Calculated properties

PBEsol+U gives Pr2MnTiO6 (Fm-3m) (remark: not the ground state) a density of states at the Fermi energy of 1.389 states/eV per atom, a degree of spin polarisation around EF of 100 % and a maximum site-projected spin moment of 3.724 μB.
LDA gives willemite-II silicon nitride (remark: doubtful: it includes the strain energy of another functional's geometry) a formation energy of -1.40 eV/atom. Experiment gives Si3N4 (β, P63) a formation enthalpy of -827.8 kJ/mol.
revTPSS gives SnGe2Si (Cm) (Cm order with 62% unlike pairs) (remark: doubtful: it includes the strain energy of another functional's geometry) a formation energy of 0.07 eV/atom.
LAK predicts that HfTi2SiO8 (No. 47) (at 2.5 gigapascals) has a mh* (harmonic average over directions) of 2.313 m0.
GGA-PBEsol gives Sn2STe (No. 12) (lattice parameters set to Ge2STe values) a ⟨dNN⟩ of 2.781 Å and a mean distance d_avg of the 6 nearest atoms from the Sn site of 2.841 Å.
LDA gives Co3PdFe3 (No. 146) a magnetic moment of 1.82 μB/atom.
PET-MAD-S 1.6 (machine-learned potential) gives WMoO6 (No. 129) (+1% (110) biaxial strain) (remark: without LO-TO splitting) a highest optical phonon frequency at Γ of 1029 cm⁻¹.
GGA-PBEsol gives MgPbSSe (R3m) a unit-cell parameter a of 3.984 Å, a length of lattice vector c of 19.99 Å, a crystallographic density Dx of 6.210 g/cm³ and a ⟨dNN⟩ of 2.760 Å.
r²SCAN predicts that Al2AsSb (No. 156) (lattice parameters set to Ga2AsSb values) has a computed lowest direct band-gap energy E_dir of 0.828 eV.
WC predicts that yttrium indium oxide (No. 161) has a computed lowest direct band-gap energy E_dir of 2.752 eV.
PET-MAD-S 1.6+D3(BJ) (machine-learned potential) predicts that calcium hydride (No. 136) (at 16 gigapascals) has an average volume per atom of 11.2 Å³ per atom. In experiments on CaH2 (Pnma) at ambient pressure, the volume is 12.23 Å³/atom (293 K, diffraction).
GGA-PBEsol predicts that TiTa (No. 166) has an average volume per atom of 17.5 Å³ per atom.